Simulation summary

We ran MACE-MPA-0 (machine-learned potential) on the (100) surface of LuNi2B2C [I4/mmm] (6.9 Å film) and found that its specific surface energy is 2.03 J/m^2. When ordered BiBr0.5I2.5 [Cm] is calculated with r2SCAN+rVV10, the average electron effective mass is 0.41 m₀. When a neutral carbon monovacancy (VC) (next to 6 Ta) in Ta2NbC3 [P-3m1] (24-atom supercell) is calculated with r2SCAN, the average outward breathing displacement of the defect's nearest neighbours is 0.021 Å and the maximum host-atom displacement Δr_max is 0.039 Å. We ran r2SCAN on the (11-20) surface of BaAlSi [P-6m2] (6.4 Å film) and found that its mean nearest-neighbor separation is 2.763 Å, its z_max − z_min of the slab's atomic positions is 4.886 Å and its smallest interatomic separation is 2.410 Å. When the (110) surface plane of Cs2PdPt2Se4 [Fmmm] (thickness t = 8.6 Å) is calculated with r2SCAN, the vacuum work function is 4.28 eV. When a sheet of TiSeS is calculated with PBEsol, the conduction band minimum below the vacuum level is 5.84 eV. We ran PET-OMat-S (machine-learned potential) on the (11-20) surface plane of In2NSb [R3m] (thickness t = 5.8 Å) and found that its specific surface energy is 0.29 J/m^2. We ran PBEsol on the (010) surface plane of monoclinic KO3Cl [P2_1/m] (thickness t = 5.6 Å) and found that its VBM depth below vacuum is 6.92 eV. We ran MACE-MPA-0 (machine-learned potential) on a neutral selenium monovacancy (VSe) in ordered W0.5Mo0.5S1.5Se0.5 [P3m1] (24-atom supercell, elemental reference states) (remark: doubtful: it includes the strain energy of another functional's geometry) and found that its formation energy is 1.97 eV. When a silicon substitutional on gallium (SiGa) (site 2 of 2) in MgGa2GeN4 [I-4] (1/10 substitution) is calculated with PET-OMat-S+D3(BJ) (machine-learned potential), the substitutional energy is -1.58 eV. We ran PBEsol on PtPdSe4 [P2_1/c] and found that its ΔE_f is -0.27 eV atom⁻¹. We ran PBE on an antimony substitutional on cadmium (SbCd) (site 4 of 4) in MgCd4ZnTe6 [Cm] (1/12 substitution) and found that its lattice parameter a is 15.31 Å, its cell parameter along the b axis is 4.618 Å, its lattice constant c is 13.19 Å, its mean distance between the dopant and its 4 nearest neighbours is 3.095 Å and its change in cell volume per atom is 1.270 %. We ran r2SCAN on a neutral tungsten monovacancy (VW) (next to 2 Mo and 6 W) in W6Mo [C2/m] (28-atom supercell) and found that its density of states within about 0.4 eV of the Fermi energy is 0.459 states/eV per atom. When Cs2HfS3 [P2_1/m] is calculated with PBEsol (remark: without LO-TO splitting), the top zone-centre optical mode is 350 1/cm. We ran LDA on delafossite PdCoO2 [R-3m] and found that its ΔE_f is -1.16 eV atom⁻¹. We ran PBE on Co substituting for Si in SiGe [Pmma] (under -1.2% of biaxial strain in the (100) plane ({110} on the underlying cubic axes), 1 in 16) (remark: doubtful) and found that its M_tot per cell is 0.487 μ_B and its maximum local spin moment is 0.209 μ_B. We ran r2SCAN+rVV10 on MoSiC2 [P3m1] and found that its density of states within about 0.2 eV of the Fermi energy is 0.285 states/eV per atom and its ⟨v_F⟩ is 3.668 10⁵ m/s. We ran r2SCAN on the neutral tin self-interstitial (Sn_i) in AuCu3-type YSn3 (32-atom supercell) and found that its maximum host-atom displacement Δr_max is 0.539 Å. When a neutral Si-on-N antisite (next to 3 Si) in GeSi5N8 [I-4] (28-atom cell) is calculated with PBE, the average outward breathing displacement of the defect's nearest neighbours is 0.347 Å and the maximum host-atom displacement Δr_max is 0.490 Å. When the (110) surface plane of CrB4 [Immm] (thickness t = 7.3 Å) is calculated with PBEsol, the mean nearest-neighbor separation is 1.768 Å, the z_max − z_min of the slab's atomic positions is 5.551 Å and the smallest interatomic separation is 1.641 Å. We ran PBE on a (001)-oriented film of CaGe (≈8-Å-thick layer) and found that its density of states within about 0.2 eV of the Fermi energy is 0.467 states/eV per atom. We ran r2SCAN+D3(BJ) on zinc-blende BP [F-43m] and found that its calculated smallest valence-to-conduction band gap at the same k-point is 3.658 eV. As measured, BP (F-43m) has a smallest direct gap of 4.25 eV (film, photo- and electroreflectance). We ran HSE06 on a sheet of AlN and found that its VBM depth below vacuum is 6.13 eV. We ran rev-vdW-DF2 on Ge2Sc2Se5 [P-3m1] and found that its lattice parameter a is 3.915 Å, its lattice constant c is 15.92 Å, its density is 4.950 g/cm³, its mean nearest-neighbor separation is 2.721 Å and its mean layer spacing is 15.92 Å. We ran PBE on zircon-type YPO4 and found that its density is 4.156 g/cm³, its mean nearest-neighbor separation is 1.685 Å, its lattice parameter a is 6.965 Å, its lattice constant c is 6.057 Å and its P–neighbour distance averaged over the 4 closest atoms is 1.555 Å. In experiments on YPO4 (I41/amd), the density is 4.307 g/cm³ (xenotime, 298 K) and a = 6.885, c = 5.982 Å. When NaCl-type BaTe is calculated with PBEsol, the ΔE_f is -1.77 eV atom⁻¹. In experiments on it, the formation enthalpy is -269.6 kJ/mol. We ran LDA on the (110) surface of Ta [Im-3m] (9.3 Å film) (remark: doubtful: it includes the strain energy of another functional's geometry) and found that its specific surface energy is 2.72 J/m^2. As measured, Ta (bcc, Im-3m) has a mean surface energy of 2.8 J/m². When a neutral germanium monovacancy (VGe) (next to 4 Si) in ordered Si0.5Ge0.375Sn0.125 [P3m1] (32-atom supercell, elemental reference states) is calculated with LDA (remark: doubtful: it includes the strain energy of another functional's geometry), the formation energy is 3.22 eV. We ran PBEsol on a neutral carbon monovacancy (VC) (site 7 of 8) in HfSi7C8 [Pm] (32-atom supercell, elemental reference states) and found that its formation energy is 1.68 eV. We ran PBEsol on the (001) surface plane of niningerite (MgS) (thickness t = 15.5 Å) and found that its specific surface energy is 0.50 J/m^2. We ran HSE06 on the (11-20) surface plane of ordered Cd0.5Hg0.5Te [R3m] (thickness t = 7.0 Å) and found that its conduction band minimum below the vacuum level is 3.82 eV. When SrHfNb2O8 [Cm] is calculated with PBEsol, the density is 6.038 g/cm³, the mean nearest-neighbor separation is 1.959 Å, the lattice parameter a is 14.97 Å, the cell parameter along the b axis is 3.840 Å, the lattice constant c is 5.558 Å and the angle between the a and c axes of the conventional cell is 93.42 deg.